First-principles data

compound & symmetry & system & functional & calculated smallest direct gap [eV] & expt. \\
\hline
GeSi2O6 & C2, No. 5 & - & GGA-PBE & 4.969 & - \\
ZrTiPd2Sn2 & P-4m2, No. 115 & - & HSE06 & 0.767 & - \\
SnSi11 & P-4m2 & +2% biaxial strain in the (001) plane & HSE06 & 0.738 & - \\
Sr2GaNbO6 & P4/mmm, No. 123 & [100], [001] shear strain component = +1.2% & HSE06@PBE & 3.461 & unstrained Sr2GaNbO6 (I4/m): band gap = 3.8 eV (powder, diffuse reflectance) \\